Computed values

Q: What does GAM give for In4GaSb2As3 (space group Cm) (+1% biaxial strain in the (100) plane)?
A: The atomic volume is 33.0 Å3/atom.

Task: estimate the PET-OMAD-S+D3(BJ) (machine-learned potential) result for C6H2B2Cl2Se4 (space group P-1) ((001) biaxial strain, ε = -1%).
Answer: atomic volume 17.2 Å3/atom

Task: estimate the PET-MAD-S 1.6 (machine-learned potential) result for Hf2ScN (space group P63/mmc) ((10-10) biaxial strain, ε = -3%).
Answer: atomic volume 16.9 Å3/atom

Measurements on unstrained SrTa2O6 (Pnma) find a volume of 13.12 Å³/atom (diffraction).
Q: What does MACE-MPA-0+D3(BJ) (machine-learned potential) give for SrTa2O6 (space group P-31m) ((10-10) biaxial strain, ε = +2.4%)?
A: The atomic volume is 15.0 Å3/atom.

Q: What does HSE06 give for K2Li2HfS4 (space group C2/m)?
A: The atomic volume is 21.4 Å3/atom.

Q: What does GFN1-xTB (tight binding) give for 1T-NbS2?
A: The atomic volume is 15.3 Å3/atom.

Task: estimate the PBEsol result for TiNb3CN3 (space group P3m1) (-3.6% uniaxial strain along [11-20]).
Answer: atomic volume 10.3 Å3/atom

Q: What does HSE06 give for Ca2ZnSb2 (space group C2/m)?
A: The atomic volume is 27.6 Å3/atom.

As measured, C10F8 (P21/c) has a volume of 11.76 Å³/atom (100 K, diffraction).
Q: What does r2SCAN+D3(BJ)-ATM give for C10F8 (space group P21/c)?
A: The atomic volume is 12.1 Å3/atom.

Q: What does PBEsol give for Hf3WO8 (space group P-4m2)?
A: The atomic volume is 10.6 Å3/atom.

Task: estimate the PET-OMAD-S (machine-learned potential) result for YRu (space group Pm-3m).
Answer: atomic volume 18.9 Å3/atom

Q: What does PBEsol give for Al3Sb2As (space group Cmcm) (-1.2% uniaxial strain along [001])?
A: The atomic volume is 21.3 Å3/atom.